First-principles data

Compound  Space group  Case  Functional  Result  experiment
V4Ni4GaSi3  P-43m  on the lattice of V4Ni4SnSi3  DFT (PBE)  maximum spin magnetic moment on a single atom 0.887 μB  -
Mn$_2$Ni$_2$Nb$_2$O$_9$  P$\bar{3}$c1  -  PBE+U  maximum spin magnetic moment on a single atom 4.560 μB  -
Cs2KFe2O4  Cc  -  PBE+U  maximum spin magnetic moment on a single atom 4.190 μB  -
FeTe  -  2D sheet  WC  maximum spin magnetic moment on a single atom 2.343 μB  -
VOCl  -  2D sheet, biaxial in-plane strain ε = +1%  r2SCAN meta-GGA  maximum spin magnetic moment on a single atom 1.879 μB; total energy per atom referenced to zero strain 1.673 meV/atom; average in-plane stress σ$_{2D}$ (+ tensile, − compressive) 1.523 N/m  -
BaFe2SnO6  R3  -  DFT (PBE)  maximum spin magnetic moment on a single atom 3.920 μB  -
MnPS$_3$  C2/m  -  TASK  maximum spin magnetic moment on a single atom 4.418 μB  ordered moment = 4.43 μB (for Mn, by neutron diffraction)
Ba3AgVO6  R-3c  -  r2SCAN meta-GGA  maximum spin magnetic moment on a single atom 0.000 μB  -